Simulation summary

| Compound | Space group | System | expt. | Functional | Remark | Result |
|---|---|---|---|---|---|---|
| ZnCs4P2 | R-3m | +1.6% biaxial strain in (0001), no Poisson relaxation | - | DFT-HSE06 | - | calculated smallest direct gap 1.689 eV |
| ordered Ge0.75Si0.25 | R3m | +2% biaxial strain in (0001), no Poisson relaxation | - | HSE12 | - | calculated smallest direct gap 0.940 eV; energy relative to the unstrained cell 11.26 meV/atom; mean in-plane stress, positive in tension 4.099 GPa |
| Zn2CdS3 | Cc | - | - | DFT-HSE06 | - | calculated smallest direct gap 2.775 eV |
| β-bismuth tetratitanate | - | ε_biax = +2% in the (001) plane | - | DD-r2SCANH | - | calculated smallest direct gap 4.263 eV |
| Lu2CN2O2 | P63/mmc | - | - | DFT-HSE06 | - | calculated smallest direct gap 5.174 eV |
| ordered CsNa0.5Li0.5Te0.25Se0.75 | Fmm2 | - | - | MS-PBEl | - | calculated smallest direct gap 2.831 eV |
| Al2B2P3As | P3m1 | sheared by +1.5% between the [0001] and [11-20] axes | - | BEEF-vdW | doubtful: the gap is so narrow that the bands may be crossed or inverted | calculated smallest direct gap 0.237 eV |
| BaGeF4 | Amm2 | - | - | DFT-HSE06 | - | calculated smallest direct gap 6.093 eV |
| HgCu2SiSe4 | I-42m | ε_biax = -4.5% in the (001) plane | - | HISS+SOC | - | calculated smallest direct gap 1.760 eV; energy relative to the unstrained cell 26.08 meV/atom; mean in-plane stress, positive in tension -4.301 GPa |
| 2H beta-gallium monoselenide | - | ε_biax = +2% in the (10-10) plane | unstrained GaSe (P63/mmc): smallest direct gap 1.97 eV (powder, diffuse reflectance) | HSE06+D3 | - | calculated smallest direct gap 1.901 eV |
| SnPbSi2O8 | Cmm2 | - | - | DD-RSH-CAM | - | calculated smallest direct gap 3.524 eV |
| ordered Sc0.5In0.25Al0.25N | Pm | - | - | DFT-HSE06 | - | calculated smallest direct gap 3.169 eV |
| CaSr5O6 | C2/m | - | - | DFT-r2SCAN | - | calculated smallest direct gap 3.921 eV |
| TlRbTeSe4 | Cm | fixed KTlTeSe4 cell | - | DFT-r2SCAN | - | calculated smallest direct gap 1.123 eV |
| Al2YSc2N5 | R3m | - | - | DFT (LDA) | doubtful: the gap is so narrow that the bands may be crossed or inverted | calculated smallest direct gap 1.000 eV |
| K4OCl2 | I4/mmm | - | - | DFT-HSE06 | - | calculated smallest direct gap 2.181 eV |